formula & space group & system & theory & remark & result & experiment \\
\hline
B2 TiAu & - & - & AM05 & - & D(E) averaged from about 0.2 eV below to about 0.2 eV above E_F 1.713 states/eV per atom; average band velocity magnitude at E_F 2.714 10⁵ m/s & - \\
SnSi3C2Ge2 & Pm & +2.4% shear strain between [001] and [010] & GFN1-xTB (tight binding) & doubtful: it relaxed to a cell whose proportions differ from the given one's by over 8% & D(E) averaged from about 0.2 eV below to about 0.2 eV above E_F 0.239 states/eV per atom; strain energy E_s 1.396 meV atom⁻¹; tangential stress 1.160 GPa & - \\
hexagonal KGeBiBr2 & #187 & at a pressure of 1.5 GPa & DFT (PBE) & - & D(E) averaged from about 0.2 eV below to about 0.2 eV above E_F 1.052 states/eV per atom & - \\
TaS2 & - & 2D form, biaxial strain ε_∥ = +2% & DFT (PBE) & - & D(E) averaged from about 0.2 eV below to about 0.2 eV above E_F 0.799 states/eV per atom; strain energy E_s 11.86 meV atom⁻¹; mean normal membrane stress (tension positive) 2.924 N/m & - \\
orthorhombic CrVO4 & #65 & - & DFT (PBEsol) & - & D(E) averaged from about 0.2 eV below to about 0.2 eV above E_F 0.364 states/eV per atom; spin polarisation in the vicinity of the Fermi level 96.47 %; highest spin magnetic moment among all atomic sites 2.200 μB & CrVO4 (Cmcm): ordered moment = 2.1 μB (powder, for Cr, 4.2 K, low-resolution neutron diffraction) \\
cubic ZrTi & #221 & - & DFT (PBE) & - & D(E) averaged from about 0.2 eV below to about 0.2 eV above E_F 2.193 states/eV per atom; average band velocity magnitude at E_F 3.033 10⁵ m/s & - \\
WAs2 & I4/mmm & - & PBE+D3(BJ) & doubtful: it relaxed to a cell whose proportions differ from the given one's by over 8% & D(E) averaged from about 0.2 eV below to about 0.2 eV above E_F 0.613 states/eV per atom; average band velocity magnitude at E_F 5.390 10⁵ m/s; C11 193.3 GPa; C12 71.30 GPa; C13 88.53 GPa; C33 78.18 GPa & - \\
rhombohedral TaNbCN & #160 & biaxially strained by +2% in the (10-10) plane & DFT (PBEsol) & - & D(E) averaged from about 0.2 eV below to about 0.2 eV above E_F 0.298 states/eV per atom; average band velocity magnitude at E_F 7.621 10⁵ m/s; strain energy E_s 15.86 meV atom⁻¹; average in-plane stress (tensile positive) 11.42 GPa & - \\
TaTi4C5 & R-3m & -1.5% uniaxial strain along [0001] & DFT (PBEsol) & - & D(E) averaged from about 0.2 eV below to about 0.2 eV above E_F 0.217 states/eV per atom; strain energy E_s 3.329 meV atom⁻¹; uniaxial stress σ (positive in tension) -6.829 GPa & - \\
trigonal Cu2PbSnS5 & #156 & at a pressure of 2 GPa & DFT (LDA) & - & D(E) averaged from about 0.2 eV below to about 0.2 eV above E_F 0.591 states/eV per atom & - \\
cubic NiSi2 & #225 & - & DFT (r2SCAN) & - & D(E) averaged from about 0.2 eV below to about 0.2 eV above E_F 0.272 states/eV per atom; average band velocity magnitude at E_F 6.682 10⁵ m/s & - \\
cubic VPd2Pb & #225 & in the VNi2Pb lattice & DFT (PBE) & - & D(E) averaged from about 0.2 eV below to about 0.2 eV above E_F 0.984 states/eV per atom; average band velocity magnitude at E_F 2.531 10⁵ m/s; spin polarisation in the vicinity of the Fermi level 50.49 %; highest spin magnetic moment among all atomic sites 1.834 μB & - \\